Q: What does DFT (LDA) give for a ZnBi(001) slab (space group Pbca, no. 61) (d<sub>slab</sub> = 8.3 Å) (remark: doubtful: the gap is so narrow that the bands may be crossed or inverted)?
A: The computed band-gap energy is 0.14 eV.

Q: What does DFT-PBE give for a beta-gallia(100) slab (d<sub>slab</sub> = 18.2 Å)?
A: The mean nearest-neighbour (NN) spacing is 1.886 Å, the distance between the top and bottom atomic planes of the slab is 16.23 Å and the minimum atomic pair distance r<sub>min</sub> is 1.848 Å.

Q: What does DFT-PBEsol give for neutral Te<sub>Se</sub> in a sheet of GeSb<sub>2</sub>SeTe<sub>3</sub> (28 atoms per supercell)?
A: The vertical distance between the top and bottom atoms is 10.87 Å, the average outward relaxation of the first-neighbor shell around the defect is 0.087 Å and the maximum displacement of a host atom from its unrelaxed position is 0.165 Å.

Q: What does DFT-r2SCAN give for a sheet of Pb2Ge6S3Se5?
A: The ionization potential is 5.08 eV.

Task: estimate the SevenNet-l3i5+D3(BJ) (machine-learned potential) result for neutral F<sub>i</sub> in silicon(IV) selenide (space group Ibam, no. 72) (36-atom host supercell, Se-rich regime).
Answer: formation energy E<sub>f</sub> -2.28 eV

Task: estimate the PET-MAD-S 1.6 (machine-learned potential) result for AlGaN2 (space group P3m1).
Answer: atomic volume 10.9 Å³/atom

Measurements on AgCl (Fm-3m) find a band gap of 3.0 eV.
Q: What does DFT-r2SCAN give for rock-salt silver(I) chloride (space group Fm-3m, no. 225)?
A: The computed band-gap energy is 1.43 eV.

Task: estimate the PBE+D3(BJ) result for InSb<sub>3</sub>Te<sub>6</sub> (space group Cm, no. 8).
Answer: mean interlayer distance 9.864 Å

Task: estimate the PET-OMat-S (machine-learned potential) result for AlGa<sub>3</sub>P<sub>4</sub> (space group P-43m, no. 215).
Answer: atomic volume 20.9 Å³/atom

Task: estimate the PBE+D3(BJ) result for beta-gold monoselenide.
Answer: electronic density of states near the Fermi level (within about 0.4 eV) 0.192 states/eV per atom

Q: What does DFT-PBEsol give for neutral V<sub>Ge</sub> (next to 1 Ge and 3 Si) in SiGe (space group P3m1, no. 156) (32 atoms per supercell) (remark: doubtful)?
A: The M<sub>tot</sub> per cell is 0.327 μB and the largest single-site spin moment (m<sub>max</sub>) is 0.021 μB.

Task: estimate the rev-vdW-DF2 result for a Zr<sub>2</sub>N(001) slab (space group P4<sub>2</sub>/mnm, no. 136) (d<sub>slab</sub> = 4.9 Å).
Answer: surface energy σ 2.35 J m-2

Q: What does DFT-r2SCAN give for the (0001) surface of Mn3Sn (space group P63/mmc) (8.6 Å film) (remark: doubtful)?
A: The electron work function is 4.14 eV.

Task: estimate the r2SCAN+D3(BJ) result for a two-dimensional structure of BiSb<sub>5</sub>Te<sub>9</sub> (space group Cm, no. 8) (N = 2 layers).
Answer: ionization potential 4.94 eV

Experiment gives HGaO2 (Pnma) a formation enthalpy of -1.827 eV/atom (powder, from solubility measurements and heat-capacity entropy).
Task: estimate the DFT-PBE result for α-HGaO<sub>2</sub> (space group Pnma, no. 62) (remark: doubtful: it includes the strain energy of another functional's geometry).
Answer: formation energy from the elements -1.52 eV atom⁻¹

Q: What does PBEsol+U give for the (100) surface of CoNbO4 (space group C2/m) (5.8 Å film)?
A: The E<sub>vac</sub> − E<sub>CBM</sub> is 6.42 eV.

Task: estimate the DFT-r2SCAN result for neutral V<sub>Si</sub> in LuScSi<sub>2</sub>O<sub>7</sub> (space group C2, no. 5) (33 atoms per supercell).
Answer: M<sub>tot</sub> per cell 4 μB and largest single-site spin moment (m<sub>max</sub>) 0.930 μB

Q: What does DFT-PBEsol give for neutral V<sub>In</sub> in InGa<sub>3</sub>O<sub>6</sub> (space group R3, no. 146) (40-atom host supercell, chemical potentials taken from the elemental phases) (remark: doubtful: it includes the strain energy of another functional's geometry)?
A: The formation energy E<sub>f</sub> is 8.61 eV.

Task: estimate the RPBE result for neutral V<sub>Ni</sub> in Ir<sub>2</sub>NiSi<sub>6</sub> (space group C2/m, no. 12) (36 atoms per supercell).
Answer: electronic density of states near the Fermi level (within about 0.4 eV) 0.286 states/eV per atom

Task: estimate the DFT-PBE result for SrMg<sub>2</sub>As<sub>2</sub> (space group P-3m1, no. 164) (biaxially strained by -3% in the ordered crystal's own (0001) plane).
Answer: cell parameter a 4.311 Å and c lattice constant 7.572 Å

Q: What does PET-MAD-S 1.6 (machine-learned potential) give for the (11-20) surface of ZrTiCS (space group R3m) (10.0 Å film)?
A: The surface energy σ is 2.24 J m-2.

Task: estimate the rev-vdW-DF2 result for neutral V<sub>Ru</sub> in YRu<sub>2</sub>Si<sub>2</sub> (space group I4/mmm, no. 139) (25-atom host supercell, chemical potentials taken from the elemental phases) (remark: doubtful: it includes the strain energy of another functional's geometry).
Answer: formation energy E<sub>f</sub> 2.33 eV

Q: What does DFT-PBEsol give for neutral V<sub>S</sub> in Ge<sub>2</sub>STe (space group Pm, no. 6) (32-atom host supercell, chemical potentials taken from the elemental phases)?
A: The formation energy E<sub>f</sub> is 1.86 eV.

Task: estimate the PET-MAD-S 1.6 (machine-learned potential) result for BaCd<sub>2</sub>CTe (space group P3m1, no. 156).
Answer: G<sub>H</sub> 26.15 GPa, E<sub>Hill</sub> 66.90 GPa, elastic tensor component C<sub>11</sub> 77.64 GPa, elastic tensor component C<sub>12</sub> 32.44 GPa, elastic tensor component C<sub>13</sub> 35.82 GPa and elastic tensor component C<sub>33</sub> 93.56 GPa

Task: estimate the rev-vdW-DF2 result for SnBiSbTe4 (space group R3m).
Answer: cell parameter a 4.402 Å, c lattice constant 41.71 Å, density ρ 6.831 g/cm^3, mean nearest-neighbour (NN) spacing 3.097 Å and mean interlayer distance 13.90 Å

Q: What does AM05 give for a ScNbC<sub>2</sub>(10-10) slab (space group R-3m, no. 166) (d<sub>slab</sub> = 3.7 Å)?
A: The ionization potential is 3.30 eV.

Task: estimate the DFT (LDA) result for a Fe<sub>3</sub>Ge(111) slab (space group Pm-3m, no. 221) (d<sub>slab</sub> = 4.2 Å).
Answer: electronic density of states near the Fermi level (within about 0.2 eV) 1.244 states/eV per atom, spin polarisation near the Fermi level -73.39 % and largest single-site spin moment (m<sub>max</sub>) 2.533 μB

Task: estimate the B3LYP result for O<sub>N</sub> in Li<sub>2</sub>MnN<sub>2</sub> (space group P-3m1, no. 164) (on 1 of 18 sublattice sites).
Answer: computed maximum gap around the Fermi energy 1.645 eV, computed energy separation between the highest filled and lowest empty states 0.051 eV, M<sub>tot</sub> per cell 26 μB and largest single-site spin moment (m<sub>max</sub>) 2.665 μB

Task: estimate the DFT (LDA) result for LiAgTa<sub>2</sub>O<sub>6</sub> (space group R32, no. 155).
Answer: bulk elastic modulus 179 GPa

Task: estimate the DFT-r2SCAN result for a sheet of PdNb2S6 (space group C2/m) (2 layers).
Answer: electronic density of states near the Fermi level (within about 0.2 eV) 0.155 states/eV per atom

Task: estimate the DFT-HSE06 result for a Mg<sub>4</sub>SiGe(11-20) slab (space group R-3m, no. 166) (d<sub>slab</sub> = 11.2 Å).
Answer: computed E<sub>g</sub>^dir 0.618 eV

Q: What does DFT-r2SCAN give for neutral Nb<sub>Al</sub> in aluminium niobate (space group I-4m2, no. 119) (30-atom host supercell, chemical potentials taken from the elemental phases)?
A: The formation energy E<sub>f</sub> is 1.57 eV.